Relaxed structures from a DFT study of Be on As's site in As2Se3 (P21/c)

They can include metastable forms and reference structures, such as a clean host or a free molecule. Learned potentials proposed many of the starting structures, and made any amorphous part.

A periodic cell (As47BeSe72, charge +2, atomic moments summing to 0.7 μB), relaxed in r2SCAN+rVV10:
120
Lattice="0.1042 9.9959 12.0943 -0.1042 9.9959 -12.0943 -12.9675 9.9959 -0.0064" pbc="T T T"
Se -2.627 12.017 -10.607
Se -6.435 15.881 -10.238
As -11.349 18.02 -9.267
As -4.101 13.032 -8.944
Se -4.852 10.868 -8.114
Se -0.212 10.786 -7.943
Se -12.736 16.981 -7.528
Se -8.418 17.002 -7.519
Se -6.752 13.823 -7.209
Se -2.552 13.572 -7.131
As -2.095 11.303 -6.511
As -6.261 11.645 -6.331
As -10.438 21.742 -6.132
As -2.655 8.151 -5.893
As -11.323 18.185 -5.937
As -7.019 18.223 -5.911
Se -2.044 6.085 -4.855
Se -10.681 16.149 -4.854
Se -6.404 16.161 -4.861
Se -1.963 16.058 -4.85
Se -4.771 13.003 -4.562
Se -8.984 12.984 -4.515
Se -9.036 22.988 -4.546
Se -1.163 11.863 -4.377
Se -4.228 9.024 -4.243
Se -4.138 18.979 -4.177
Se -8.523 19.077 -4.189
Se -12.819 18.978 -4.147
Be -3.053 12.229 -3.297
As -4.831 6.918 -3.21
As -0.518 6.866 -3.162
As -4.804 16.886 -3.197
As -9.103 16.96 -3.197
As -0.417 16.951 -3.198
As -6.229 11.961 -2.859
As -10.429 11.963 -2.796
As -6.105 21.932 -2.833
As -10.433 22.072 -2.788
Se -2.373 4.049 -1.862
Se -11 14.088 -1.82
Se -6.679 14.05 -1.8
Se -10.85 24.228 -1.78
Se -2.073 13.734 -1.735
Se -4.201 11.129 -1.595
Se -6.214 7.939 -1.48
Se -1.923 7.942 -1.482
Se -6.185 17.911 -1.469
Se -1.882 17.915 -1.489
Se -10.54 17.954 -1.49
Se -0.597 11.964 -1.169
Se -4.536 21.149 -1.166
Se -8.864 21.222 -1.157
Se -0.167 1.185 -1.148
Se -8.837 11.174 -1.139
As -3.898 3.229 -0.149
As -3.896 13.063 -0.095
As -8.231 13.233 -0.075
As -12.536 13.252 -0.104
As -8.178 23.286 -0.136
As -4.816 6.713 0.124
As -0.507 6.749 0.122
As -9.151 16.75 0.129
As -4.797 16.68 0.135
As -0.457 16.745 0.119
As -12.244 23.562 0.091
As -9.098 26.774 0.116
Se -12.876 18.844 1.1
Se -8.467 8.822 1.201
Se -4.186 8.777 1.165
Se -4.125 18.74 1.156
Se -8.453 18.802 1.152
Se -12.816 28.8 1.168
Se -2.552 11.949 1.522
Se -6.829 12.001 1.515
Se -11.133 12.066 1.52
Se -11.053 21.979 1.48
Se -6.793 22.039 1.471
Se -1.946 15.856 1.845
Se -1.989 5.891 1.862
Se -6.319 15.871 1.863
Se -10.675 15.967 1.861
Se -10.587 25.906 1.857
As -2.604 7.999 2.843
As -6.916 17.995 2.836
As -2.53 17.984 2.813
As -11.276 18.105 2.789
As -6.89 8.007 2.852
As -12.489 22.969 3.241
As -8.21 23.067 3.178
As -12.591 12.985 3.264
As -8.211 13.023 3.259
As -3.96 12.994 3.266
Se -8.838 10.903 4.236
Se -4.52 10.856 4.217
Se -0.109 10.852 4.209
Se -8.683 20.935 4.255
Se -12.634 17.052 4.533
Se -3.978 6.92 4.571
Se -8.356 17.019 4.554
Se -3.955 17.017 4.558
Se -2.294 13.743 4.856
Se -11.047 13.789 4.944
Se -6.629 13.769 4.917
Se -10.918 23.784 4.897
As -1.652 11.688 5.921
As -5.997 11.7 5.963
As -10.261 21.746 5.971
As -2.556 8.099 6.18
As -6.936 18.212 6.157
As -11.253 18.269 6.156
Se -10.59 16.215 7.202
Se -6.312 16.159 7.214
Se -4.566 12.914 7.535
Se -0.265 12.91 7.527
Se -12.778 19.082 7.886
Se -8.414 19.106 7.884
As -9.019 16.994 8.879
As -1.661 11.915 9.277
Se -6.561 14.079 10.221
Se -10.408 18.01 10.621

A periodic cell (As47BeSe72, charge -1), relaxed in r2SCAN+rVV10:
120
Lattice="0.1042 9.9959 12.0943 -0.1042 9.9959 -12.0943 -12.9675 9.9959 -0.0064" pbc="T T T"
Se -2.431 12.01 -10.628
Se -6.429 15.901 -10.251
As -11.361 18.017 -9.259
As -3.833 13.014 -8.892
Se -4.447 10.896 -7.913
Se -0.086 10.923 -7.858
Se -12.756 17.004 -7.526
Se -8.417 17.007 -7.525
Se -6.598 13.794 -7.238
Se -2.275 13.778 -7.217
As -5.934 11.751 -6.179
As -10.268 21.796 -6.195
As -1.596 11.767 -6.082
As -2.706 8.236 -5.929
As -7.014 18.235 -5.929
As -11.367 18.25 -5.926
Se -2.053 6.185 -4.878
Se -10.696 16.198 -4.883
Se -6.353 16.19 -4.871
Se -2.074 16.209 -4.88
Se -8.856 12.979 -4.582
Se -4.49 12.952 -4.609
Se -0.169 13.039 -4.635
Se -8.876 22.998 -4.576
Se -4.226 9.067 -4.21
Se -12.874 19.089 -4.205
Se -8.529 19.086 -4.212
Se -4.225 19.114 -4.218
As -4.816 6.951 -3.21
As -0.485 6.97 -3.205
As -9.126 16.973 -3.212
As -4.779 16.992 -3.206
As -0.519 16.988 -3.194
As -5.851 11.942 -2.854
As -10.261 11.974 -2.857
As -10.321 21.98 -2.863
As -5.963 21.973 -2.862
Be -1.028 12.669 -2.678
Se -10.851 14.089 -1.855
Se -6.492 14.057 -1.874
Se -2.219 14.258 -1.861
Se -2.229 4.09 -1.848
Se -10.87 24.079 -1.815
Se -6.216 7.97 -1.484
Se -1.9 7.96 -1.48
Se -10.528 17.986 -1.486
Se -6.2 17.985 -1.479
Se -1.886 18.07 -1.479
Se -4.197 11.213 -1.274
Se -0.163 11.244 -1.321
Se -0.06 1.199 -1.187
Se -8.69 11.182 -1.2
Se -8.724 21.176 -1.209
Se -4.391 21.187 -1.191
As -8.001 13.221 -0.154
As -3.624 13.269 -0.187
As -3.736 3.238 -0.124
As -12.37 13.241 -0.139
As -12.423 23.145 -0.115
As -8.085 23.214 -0.139
As -4.816 6.751 0.118
As -0.494 6.755 0.12
As -9.133 16.754 0.114
As -4.79 16.76 0.117
As -0.525 16.762 0.097
As -9.149 26.735 0.119
Se -12.804 18.817 1.134
Se -8.498 8.794 1.169
Se -4.169 8.812 1.151
Se -8.478 18.802 1.168
Se -4.167 18.813 1.183
Se -12.826 28.799 1.17
Se -10.984 12 1.449
Se -6.611 11.973 1.433
Se -2.269 11.994 1.438
Se -10.972 21.952 1.485
Se -6.673 21.994 1.461
Se -10.652 15.918 1.832
Se -6.312 15.902 1.828
Se -2.024 15.914 1.83
Se -10.676 25.895 1.829
Se -2.001 5.919 1.851
As -6.919 8.023 2.837
As -2.601 8.043 2.829
As -11.256 18.039 2.823
As -6.911 18.012 2.836
As -2.59 18.027 2.846
As -3.701 13 3.143
As -12.36 13.02 3.199
As -8.03 12.987 3.154
As -12.369 22.988 3.184
As -8.071 23.003 3.192
Se -8.626 10.895 4.196
Se -4.303 10.9 4.179
Se -0.004 10.892 4.218
Se -8.651 20.89 4.202
Se -3.995 7.031 4.561
Se -12.654 17.016 4.55
Se -8.32 17 4.559
Se -3.995 17.001 4.566
Se -10.709 13.83 4.775
Se -6.462 13.802 4.818
Se -2.164 13.801 4.842
Se -10.808 23.788 4.861
As -5.831 11.762 5.888
As -1.527 11.759 5.916
As -10.159 21.746 5.922
As -2.602 8.268 6.16
As -11.252 18.228 6.159
As -6.926 18.226 6.164
Se -10.625 16.174 7.217
Se -6.284 16.171 7.213
Se -4.451 12.993 7.507
Se -0.131 12.991 7.517
Se -12.759 19.093 7.876
Se -8.44 19.065 7.885
As -9.046 16.948 8.881
As -1.53 11.974 9.241
Se -6.452 14.084 10.248
Se -10.433 17.977 10.611

A periodic cell (As47BeSe72, charge +1), relaxed in r2SCAN+rVV10:
120
Lattice="0.1042 9.9959 12.0943 -0.1042 9.9959 -12.0943 -12.9675 9.9959 -0.0064" pbc="T T T"
Se -2.632 12.012 -10.616
Se -6.453 15.903 -10.244
As -11.362 18.031 -9.224
As -4.108 13.044 -8.966
Se -4.826 10.876 -8.098
Se -0.259 10.833 -7.885
Se -12.746 16.963 -7.52
Se -8.428 17.009 -7.515
Se -2.581 13.647 -7.197
Se -6.765 13.823 -7.206
As -2.078 11.452 -6.367
As -6.214 11.662 -6.323
As -10.497 21.746 -6.121
As -2.686 8.127 -5.926
As -11.371 18.183 -5.887
As -7.047 18.232 -5.896
Se -2.089 6.08 -4.851
Se -10.671 16.132 -4.864
Se -1.991 16.073 -4.87
Se -6.41 16.168 -4.867
Se -8.987 12.962 -4.508
Se -4.767 13.054 -4.541
Se -9.074 22.971 -4.525
Se -1.08 12.245 -4.36
Se -4.242 9.035 -4.262
Se -12.917 18.971 -4.188
Se -4.176 18.993 -4.172
Se -8.563 19.069 -4.179
Be -2.959 12.392 -3.299
As -4.831 6.947 -3.2
As -0.499 6.857 -3.191
As -9.134 16.948 -3.186
As -4.822 16.892 -3.195
As -0.451 16.931 -3.198
As -6.176 11.96 -2.851
As -10.423 11.941 -2.796
As -6.131 21.933 -2.824
As -10.479 22.079 -2.76
Se -2.377 4.039 -1.862
Se -6.661 14.037 -1.775
Se -11 14.061 -1.811
Se -10.836 24.245 -1.75
Se -4.135 11.163 -1.614
Se -2.106 13.837 -1.626
Se -1.91 7.931 -1.502
Se -6.232 7.966 -1.479
Se -6.203 17.911 -1.467
Se -1.897 17.918 -1.486
Se -10.569 17.962 -1.486
Se -4.571 21.145 -1.154
Se -0.199 1.172 -1.132
Se -8.843 11.162 -1.129
Se -0.62 12.051 -1.14
Se -8.9 21.212 -1.143
As -3.904 3.222 -0.15
As -12.542 13.235 -0.099
As -8.233 13.216 -0.067
As -8.193 23.265 -0.117
As -3.924 13.045 -0.05
As -4.835 6.741 0.122
As -0.528 6.742 0.119
As -9.18 16.742 0.123
As -4.817 16.682 0.138
As -0.474 16.763 0.139
As -12.234 23.595 0.128
As -9.106 26.789 0.13
Se -4.188 8.805 1.145
Se -12.869 18.833 1.091
Se -8.464 18.788 1.147
Se -8.47 8.839 1.201
Se -4.141 18.735 1.163
Se -12.825 28.806 1.201
Se -11.156 12.043 1.533
Se -6.839 12.001 1.544
Se -11.066 21.968 1.498
Se -6.819 22.002 1.48
Se -2.559 11.942 1.563
Se -6.35 15.858 1.849
Se -1.976 15.858 1.843
Se -2.029 5.915 1.859
Se -10.701 15.957 1.856
Se -10.597 25.929 1.867
As -2.628 8.029 2.842
As -6.925 17.982 2.834
As -11.291 18.094 2.797
As -6.906 8.023 2.863
As -2.584 17.961 2.852
As -8.215 23.042 3.189
As -12.609 12.992 3.267
As -8.255 13.021 3.275
As -3.97 12.985 3.293
As -12.5 22.948 3.256
Se -0.114 10.833 4.233
Se -8.87 10.903 4.263
Se -4.537 10.853 4.256
Se -8.689 20.915 4.266
Se -12.656 17.041 4.536
Se -4.01 6.971 4.568
Se -4 16.932 4.557
Se -8.359 17.003 4.554
Se -2.317 13.732 4.893
Se -11.06 13.798 4.946
Se -6.674 13.773 4.937
Se -10.945 23.766 4.917
As -1.657 11.679 5.939
As -6.032 11.707 5.979
As -10.263 21.728 5.975
As -2.583 8.13 6.189
As -11.266 18.248 6.16
As -6.934 18.2 6.157
Se -10.593 16.198 7.207
Se -6.301 16.157 7.223
Se -0.266 12.9 7.541
Se -4.596 12.916 7.551
Se -12.79 19.06 7.889
Se -8.429 19.094 7.874
As -9.03 16.988 8.886
As -1.673 11.903 9.278
Se -6.58 14.074 10.244
Se -10.423 18.005 10.621

A periodic cell (As47BeSe72, charge +3), relaxed in r2SCAN+rVV10:
120
Lattice="0.1042 9.9959 12.0943 -0.1042 9.9959 -12.0943 -12.9675 9.9959 -0.0064" pbc="T T T"
Se -2.453 12.127 -10.683
Se -6.515 15.896 -10.256
As -11.395 18.023 -9.28
As -3.825 13.197 -9.001
Se -0.299 10.877 -8.065
Se -4.169 10.997 -7.853
Se -12.793 17.018 -7.538
Se -8.511 16.958 -7.489
Se -6.512 13.822 -7.235
Se -2.308 13.855 -7.206
As -2.04 11.546 -6.554
As -5.95 11.798 -6.151
As -10.337 21.772 -6.147
As -11.372 18.26 -5.99
As -2.744 8.24 -5.936
As -7.097 18.198 -5.914
Se -1.999 6.256 -4.832
Se -10.93 16.249 -4.769
Se -6.482 16.168 -4.814
Se -2.058 16.16 -4.804
Se -8.799 12.973 -4.56
Se -8.924 23.014 -4.567
Se -4.549 12.97 -4.539
Se -12.903 19.266 -4.328
Se -4.285 9.101 -4.234
Se -8.626 19.096 -4.229
Se -4.275 19.051 -4.189
As -4.895 6.992 -3.197
As -0.444 7.19 -3.243
As -9.236 17.019 -3.181
As -4.895 16.96 -3.167
As -0.504 17.021 -3.154
Se -1.393 12.069 -2.961
As -5.961 21.97 -2.855
As -5.929 11.913 -2.845
As -10.266 11.993 -2.846
As -10.247 21.959 -2.833
Se -2.238 4.178 -1.888
Se -2.236 14.006 -1.887
Se -10.822 14.125 -1.854
Se -6.439 14.002 -1.796
Se -10.991 24.042 -1.833
Be -2.265 10.424 -1.587
Se -6.267 8.03 -1.462
Se -2.089 8.186 -1.545
Se -1.961 17.98 -1.45
Se -10.567 18.105 -1.454
Se -6.286 17.996 -1.45
Se -0.072 1.267 -1.178
Se -8.725 11.188 -1.156
Se -4.379 21.236 -1.178
Se -0.089 11.093 -1.133
Se -8.701 21.209 -1.15
Se -4.326 11.119 -1.032
As -3.773 3.342 -0.202
As -12.395 13.319 -0.159
As -8.07 13.234 -0.115
As -3.692 13.227 -0.055
As -8.025 23.272 -0.121
As -12.39 23.254 -0.032
As -9.229 16.814 0.139
As -0.543 16.757 0.126
As -9.193 26.765 0.119
As -4.89 6.793 0.153
As -0.515 7.012 0.152
As -4.888 16.78 0.152
Se -8.546 8.81 1.204
Se -8.552 18.836 1.214
Se -4.219 18.819 1.202
Se -12.867 28.802 1.156
Se -4.301 8.819 1.288
Se -12.951 19.036 1.268
Se -6.712 12.034 1.528
Se -11.03 12.095 1.481
Se -6.63 22.009 1.473
Se -10.974 22.055 1.516
Se -2.3 12.061 1.572
Se -1.999 6.028 1.805
Se -10.887 16.028 1.77
Se -10.709 25.896 1.83
Se -6.408 15.916 1.863
Se -2.047 15.893 1.85
As -2.64 18.004 2.846
As -7.009 7.996 2.885
As -2.681 8.066 2.919
As -7.001 18.017 2.88
As -11.299 18.128 2.871
As -12.489 13.065 3.178
As -8.12 13.063 3.236
As -8.023 23.033 3.2
As -3.764 13.071 3.272
As -12.366 23.089 3.274
Se -8.745 10.943 4.22
Se -4.331 10.933 4.229
Se 0.002 10.968 4.246
Se -8.601 20.922 4.209
Se -4.028 6.954 4.611
Se -8.427 17.007 4.584
Se -4.036 16.999 4.592
Se -12.693 17.084 4.573
Se -11 13.8 4.934
Se -6.521 13.814 4.889
Se -2.187 13.851 4.921
Se -10.744 23.835 4.9
As -5.871 11.757 5.933
As -10.122 21.767 5.932
As -1.531 11.792 5.957
As -2.636 8.192 6.215
As -7.015 18.237 6.17
As -11.301 18.29 6.205
Se -10.67 16.22 7.231
Se -6.343 16.199 7.234
Se -4.472 12.995 7.514
Se -0.112 13.03 7.525
Se -12.835 19.133 7.909
Se -8.494 19.096 7.905
As -9.1 16.987 8.909
As -1.534 12.04 9.24
Se -6.455 14.101 10.227
Se -10.486 18.016 10.633

A periodic cell (As47BeSe72, atomic moments summing to 0.6 μB), relaxed in r2SCAN+rVV10:
120
Lattice="0.1042 9.9959 12.0943 -0.1042 9.9959 -12.0943 -12.9675 9.9959 -0.0064" pbc="T T T"
Se -2.481 12.045 -10.608
Se -6.434 15.936 -10.258
As -11.371 18.028 -9.239
As -3.897 13.04 -8.887
Se -4.57 10.914 -7.976
Se -0.152 10.897 -7.815
Se -12.767 17.001 -7.516
Se -8.423 17.017 -7.518
Se -6.698 13.834 -7.259
Se -2.358 13.748 -7.14
As -6.071 11.761 -6.247
As -10.283 21.795 -6.162
As -1.819 11.621 -6.147
As -2.705 8.214 -5.929
As -11.366 18.23 -5.919
As -7.021 18.233 -5.914
Se -2.084 6.172 -4.854
Se -10.697 16.182 -4.869
Se -6.367 16.189 -4.856
Se -2.062 16.19 -4.818
Se -4.597 12.974 -4.705
Se -8.867 12.976 -4.561
Se -0.582 12.669 -4.354
Se -4.251 9.097 -4.247
Se -12.884 19.069 -4.205
Se -8.54 19.086 -4.201
Se -4.224 19.1 -4.216
As -4.837 7.003 -3.199
As -0.494 6.956 -3.201
As -9.137 16.975 -3.197
As -4.798 16.993 -3.188
As -0.512 17.048 -3.158
As -5.745 11.925 -2.871
As -10.28 22.004 -2.869
As -10.286 11.983 -2.834
As -5.976 21.984 -2.849
Be -1.786 12.469 -2.464
Se -2.246 4.115 -1.836
Se -6.381 13.994 -1.816
Se -10.854 14.1 -1.82
Se -10.914 24.093 -1.836
Se -3.664 11.319 -1.644
Se -2.183 14.426 -1.598
Se -6.232 8.037 -1.479
Se -1.898 7.975 -1.482
Se -10.547 17.997 -1.482
Se -6.216 17.996 -1.467
Se -1.896 18.123 -1.456
Se -0.201 11.294 -1.386
Se -8.713 11.181 -1.183
Se -8.73 21.204 -1.196
Se -4.412 21.21 -1.17
Se -0.083 1.231 -1.141
As -8.001 13.212 -0.154
As -3.767 3.275 -0.124
As -3.611 13.234 -0.11
As -12.391 13.278 -0.105
As -12.449 23.202 -0.145
As -8.094 23.255 -0.144
As -4.834 6.801 0.108
As -0.495 6.779 0.129
As -9.16 16.765 0.123
As -4.81 16.778 0.134
As -0.528 16.817 0.119
As -9.165 26.765 0.13
Se -4.174 8.859 1.138
Se -12.826 18.853 1.133
Se -8.515 8.82 1.191
Se -8.498 18.813 1.174
Se -4.195 18.829 1.2
Se -12.834 28.846 1.209
Se -11.017 21.973 1.45
Se -11.026 12.045 1.516
Se -6.664 11.967 1.474
Se -2.245 11.982 1.51
Se -6.702 22.03 1.459
Se -2.025 5.955 1.848
Se -10.686 15.948 1.846
Se -6.337 15.914 1.838
Se -2.03 15.948 1.842
Se -10.696 25.914 1.829
As -6.93 8.044 2.848
As -2.614 8.079 2.828
As -6.943 18.017 2.85
As -11.269 18.074 2.829
As -2.608 18.051 2.86
As -8.056 13.014 3.188
As -3.709 12.989 3.191
As -12.39 23.009 3.181
As -8.152 23.029 3.158
As -12.449 13.017 3.259
Se -8.68 10.918 4.215
Se -4.317 10.889 4.22
Se -0.007 10.912 4.231
Se -8.695 20.91 4.184
Se -3.995 7.023 4.559
Se -12.671 17.039 4.553
Se -8.354 16.997 4.567
Se -4.008 17.003 4.57
Se -6.468 13.801 4.838
Se -10.85 13.832 4.884
Se -2.184 13.808 4.874
Se -10.822 23.805 4.857
As -5.843 11.757 5.919
As -1.524 11.766 5.943
As -10.184 21.763 5.929
As -2.598 8.228 6.172
As -6.958 18.231 6.161
As -11.271 18.25 6.165
Se -10.656 16.202 7.241
Se -6.295 16.192 7.227
Se -8.762 13.027 7.515
Se -4.461 12.997 7.519
Se -0.137 13.006 7.541
Se -12.781 19.133 7.875
Se -8.462 19.086 7.88
As -9.068 16.982 8.896
As -1.54 11.993 9.269
Se -6.469 14.106 10.235
Se -10.443 18.018 10.627

A periodic cell (As23BeSe36, charge +1), relaxed in r2SCAN+rVV10 with forces of up to 0.12 eV/Å left:
60
Lattice="0 9.9959 0 0.1042 0 12.0943 12.9675 0 0.0064" pbc="T T T"
As 9.135 3.309 0.01
As 3.74 6.734 0.1
As 8.085 6.84 0.107
As 12.353 6.795 0.103
Se 0.068 8.831 1.13
Se 4.352 8.771 1.188
Se 8.712 8.867 1.199
Se 1.764 1.976 1.319
Se 6.326 1.879 1.488
Se 10.659 2.071 1.55
Se 2.174 5.88 1.778
Se 6.582 5.929 1.805
Se 10.831 5.97 1.837
As 1.618 7.987 2.808
As 5.938 7.994 2.847
As 10.283 8.065 2.867
As 4.872 2.915 3.157
As 0.452 2.957 3.192
As 9.317 3.047 3.329
Se 4.271 0.816 4.194
Se 12.915 0.801 4.254
Se 8.713 0.899 4.281
Se 0.221 6.93 4.517
Se 4.579 6.929 4.563
Se 8.911 6.943 4.567
Se 2.122 3.754 4.784
Se 6.424 3.767 4.811
Se 10.894 3.687 5.091
As 11.284 1.447 5.911
As 2.794 1.739 5.897
As 7.057 1.728 5.898
As 1.666 8.114 6.108
As 10.317 8.126 6.174
As 5.977 8.163 6.152
Se 2.275 6.09 7.218
Se 6.668 6.155 7.248
Se 10.94 6.131 7.325
Se 4.278 2.951 7.452
Se 8.448 2.987 7.471
Se 0.176 9.036 7.807
Se 4.445 9.022 7.843
Se 8.781 9.089 7.834
Se 12.455 2.693 8.125
As 3.855 6.919 8.861
As 8.197 7.017 8.923
As 12.527 7 8.938
As 7.197 1.945 9.246
As 2.915 1.971 9.214
Be 10.87 2.58 9.712
Se 12.8 1.476 10.229
Se 2.363 4.09 10.248
Se 6.591 4.008 10.308
Se 9.197 1.336 10.622
Se 10.58 4.504 10.554
Se 2.466 7.961 10.577
Se 6.77 8.056 10.611
Se 11.148 8.124 10.604
Se 4.406 1.102 10.886
As 0.649 3.332 11.778
As 5.041 3.13 11.99

A periodic cell (As23BeSe36, charge +3), relaxed in r2SCAN+rVV10:
60
Lattice="0 9.9959 0 0.1042 0 12.0943 12.9675 0 0.0064" pbc="T T T"
As 3.734 6.843 0.134
As 12.297 6.831 0.133
As 7.997 6.787 0.165
Se 8.661 8.819 1.228
Se 12.89 8.838 1.245
Se 4.341 8.886 1.219
Se 6.378 2.153 1.43
Se 2.106 1.865 1.572
Se 10.652 2.047 1.555
Se 10.821 5.894 1.846
Se 2.159 5.952 1.777
Se 6.445 5.97 1.867
As 1.605 8.066 2.782
As 10.225 7.996 2.878
As 5.884 8.081 2.889
As 0.546 2.911 3.186
As 5.041 3.165 3.211
As 9.263 3.125 3.289
Se 8.467 0.941 4.014
Se 0.068 0.739 4.156
Se 4.538 1.029 4.279
Se 8.842 6.926 4.596
Se 0.262 7.014 4.556
Se 4.486 7.024 4.608
Se 2.124 3.799 4.8
Se 6.604 3.888 4.907
Se 10.908 3.525 5.077
As 11.158 1.192 5.577
As 7.061 1.704 5.813
As 2.872 1.829 5.915
As 1.778 8.226 5.966
As 10.229 8.119 6.183
As 5.928 8.218 6.194
Se 6.536 6.192 7.303
Se 10.965 6.157 7.327
Se 2.116 6.33 7.314
Se 4.238 3.048 7.516
Se 8.708 2.945 7.591
Se 12.295 1.456 7.845
Se 8.731 9.064 7.859
Se 4.419 9.168 7.87
Se 0.344 9.204 8.019
As 3.816 7.087 8.923
Be 10.386 2.071 8.983
As 8.111 6.989 8.952
As 12.327 7.089 9.048
As 2.804 2.081 9.248
As 7.196 1.987 9.263
Se 2.169 4.296 9.999
Se 11.258 3.891 10.2
Se 6.717 4.101 10.256
Se 9.161 1.182 10.631
Se 2.428 8.079 10.647
Se 6.732 8.042 10.659
Se 10.925 8.102 10.705
Se 4.406 1.338 10.893
As 0.42 3.825 11.573
Se 0.744 1.482 11.844
As 9.542 3.223 11.947
As 5.079 3.378 11.928

A periodic cell (As23BeSe36, charge +3), relaxed in HSE06 with forces of up to 0.13 eV/Å left:
60
Lattice="0 9.9959 0 0.1042 0 12.0943 12.9675 0 0.0064" pbc="T T T"
As 3.698 6.826 0.075
As 8.042 6.818 0.118
As 12.457 7.034 0.078
Se 4.359 8.815 1.188
Se 8.659 8.821 1.242
Se 12.95 9.032 1.221
Se 1.986 2.127 1.487
Se 6.348 2.08 1.482
Se 10.746 2.228 1.46
Se 10.966 6.044 1.719
Se 2.003 6.05 1.657
Se 6.509 5.944 1.777
As 5.892 7.998 2.849
As 10.274 8.045 2.842
As 1.617 8.125 2.787
As 9.345 3.316 3.12
As 0.564 3.114 3.215
As 4.954 3.082 3.195
Se 12.845 0.954 4.062
Se 4.365 0.974 4.179
Se 8.989 1.107 4.185
Se 4.517 6.96 4.548
Se 0.254 7.102 4.508
Se 8.958 6.944 4.551
Se 6.596 3.817 4.822
Se 2.14 3.8 4.892
Se 10.844 3.89 4.907
As 11.066 1.578 5.524
As 2.865 1.766 5.898
As 7.202 1.794 5.868
As 5.939 8.153 6.129
As 10.31 8.181 6.141
As 1.694 8.278 6.082
Se 6.569 6.15 7.247
Se 11.095 6.248 7.278
Se 2.124 6.258 7.262
Se 4.299 2.937 7.492
Se 8.578 2.936 7.499
Se 0.138 9.286 7.683
Se 8.754 9.032 7.8
Se 4.433 9.058 7.799
As 3.8 7.003 8.847
As 12.63 7.254 8.824
As 8.135 6.966 8.868
Se 11.767 2.041 9.081
As 2.952 1.913 9.219
As 7.24 1.859 9.192
Se 10.905 3.979 10.069
Se 2.216 3.987 10.213
Se 6.724 3.955 10.209
Be 10.874 0.446 10.464
Se 11.008 8.214 10.489
Se 6.775 8 10.586
Se 2.505 8.104 10.566
Se 13.038 1.128 10.908
Se 4.476 1.184 10.909
Se 8.832 1.151 11.017
As 5.128 3.247 11.902
As 9.43 3.293 11.884
As 0.727 3.271 11.957

A periodic cell (As23BeSe36, charge +2, net moment 1 μB), relaxed in HSE06:
60
Lattice="0 9.9959 0 0.1042 0 12.0943 12.9675 0 0.0064" pbc="T T T"
As 0.757 3.614 0.081
As 3.885 6.843 0.135
As 12.546 6.82 0.132
As 8.211 6.706 0.169
Se 0.143 8.902 1.114
Se 8.878 8.764 1.155
Se 4.585 8.865 1.179
Se 10.399 2.02 1.524
Se 1.955 2.107 1.536
Se 6.208 2.098 1.524
Se 2.353 6.081 1.848
Se 6.652 5.941 1.861
Se 11.078 5.955 1.859
As 10.457 8.045 2.828
As 1.729 8.197 2.789
As 6.11 8.053 2.853
As 4.813 3.138 3.23
As 8.948 3.063 3.203
As 0.517 3.02 3.291
Se 8.212 0.913 4.007
Se 0.04 0.845 4.165
Se 4.309 1.029 4.298
Se 0.401 7.121 4.531
Se 9.096 6.999 4.558
Se 4.685 7.092 4.568
Se 10.563 3.526 4.949
Se 2.055 3.848 4.942
Se 6.365 3.869 4.92
As 11.047 1.267 5.516
As 6.846 1.704 5.794
As 2.749 1.837 5.993
As 10.497 8.064 6.217
As 6.1 8.235 6.19
As 1.788 8.271 6.158
Se 2.441 6.245 7.218
Se 6.702 6.186 7.234
Se 11.187 6.035 7.255
Se 4.132 3.038 7.61
Se 8.345 3.004 7.559
Se 11.937 1.776 7.674
Se 8.95 8.927 7.872
Se 4.612 9.112 7.887
Se 0.277 9.025 7.95
Be 10.062 2.178 8.788
As 8.291 6.863 8.902
As 12.645 6.909 8.944
As 4.002 7.024 8.89
As 6.911 1.96 9.231
As 2.746 2.109 9.363
Se 11.021 3.682 10.324
Se 6.494 4.045 10.28
Se 2.311 4.247 10.358
Se 8.901 1.102 10.477
Se 6.947 7.886 10.629
Se 11.2 7.905 10.604
Se 2.614 8.029 10.604
Se 4.289 1.257 10.99
Se 12.527 1.986 10.957
As 9.203 3.047 11.918
As 4.941 3.312 12.007

A periodic cell (As23BeSe36, charge +1), relaxed in HSE06:
60
Lattice="0 9.9959 0 0.1042 0 12.0943 12.9675 0 0.0064" pbc="T T T"
As 0.774 3.626 0.12
As 8.218 6.716 0.146
As 3.898 6.836 0.122
As 12.554 6.804 0.138
Se 8.886 8.77 1.136
Se 0.152 8.893 1.115
Se 4.598 8.858 1.167
Se 6.183 2.05 1.544
Se 10.411 1.991 1.542
Se 1.936 2.069 1.551
Se 6.665 5.928 1.836
Se 11.061 5.94 1.844
Se 2.39 6.065 1.849
As 6.134 8.039 2.832
As 10.437 8.025 2.833
As 1.725 8.168 2.796
As 4.785 3.097 3.243
As 8.947 3.057 3.184
As 0.501 2.992 3.309
Se 8.226 0.912 4.033
Se 12.958 0.854 4.237
Se 4.291 0.997 4.325
Se 9.071 6.961 4.538
Se 0.422 7.071 4.526
Se 4.712 7.079 4.547
Se 10.548 3.599 4.879
Se 2.062 3.828 4.938
Se 6.34 3.854 4.918
As 11.067 1.416 5.675
As 6.865 1.706 5.806
As 2.708 1.807 5.999
As 10.507 8.047 6.183
As 1.774 8.23 6.199
As 6.118 8.227 6.175
Se 11.142 6.005 7.232
Se 2.503 6.192 7.201
Se 6.727 6.182 7.221
Se 4.106 2.991 7.622
Se 8.342 3.04 7.563
Se 12.016 2.167 7.702
Se 8.969 8.936 7.848
Se 0.218 8.934 7.903
Se 4.625 9.086 7.877
Be 10.16 2.35 8.775
As 12.687 6.823 8.9
As 8.314 6.882 8.886
As 4.02 6.997 8.886
As 6.965 1.954 9.242
As 2.714 2.097 9.383
Se 6.497 4.025 10.304
Se 8.982 1.142 10.446
Se 11.004 3.789 10.426
Se 2.331 4.24 10.386
Se 6.96 7.902 10.611
Se 11.253 7.86 10.57
Se 2.615 8.01 10.588
Se 4.275 1.231 10.989
Se 12.514 2.06 10.961
As 9.199 3.031 11.962
As 4.937 3.273 12.019
